Simulation summary

formula; symmetry; case; lab value; theory; remark; result
SnIn; P6_3/mmc; -; -; revTPSS; doubtful: the k-mesh, or the interpolation on it, may be too coarse; "DOS near EF (about ±0.2 eV) 0.541 states/eV per atom; mean Fermi speed 11.07 10⁵ m/s"
Mn3Ni2AgP3; Amm2; +1.6% biaxial strain in the (001) plane; -; RPBE; -; "DOS near EF (about ±0.2 eV) 0.692 states/eV per atom; spin polarization around the Fermi energy -26.58 %; highest spin moment of any atom 2.556 μB"
CsCl-type ZnY; -; -; C11 99.7 GPa (single crystal, single-crystal measurement), C12 46.5 GPa (single crystal, single-crystal measurement); GGA-PBE; -; "DOS near EF (about ±0.2 eV) 1.133 states/eV per atom; mean Fermi speed 3.030 10⁵ m/s; G_Hill 32.19 GPa; isotropic Young's modulus in the Voigt–Reuss–Hill (VRH) scheme 81.79 GPa; C11 88.46 GPa; C12 44.90 GPa"
GaAlO3; R-3; -; GaAlO3 (alloy, R-3c): band gap 6.45 eV (film, XPS energy-loss onset); GGA-PBEsol; -; calculated Eg 3.7 eV